Computed values

Calculations on RbLiPtF6 (space group P312) with r2SCAN yield a volume of 16.5 Å³/atom. Calculations on Cd2Hg2SeTe3 (space group P1) with PBEsol yield an energy of formation of -0.26 eV/atom. With LDA (VWN), we obtain for tetrataenite (NiFe) (+2.25% [110] uniaxial strain) a net moment of 1.56 μB/atom. As measured, unstrained NiFe (alloy, Fm-3m) has a saturation moment per atom of 1.64 μB (magnetic induction). With vdW-DF-cx, we obtain for NiN4H6O4 (space group C2/m) (under 2 GPa pressure) (remark: doubtful) a mean electron mass of 1.67 m_e.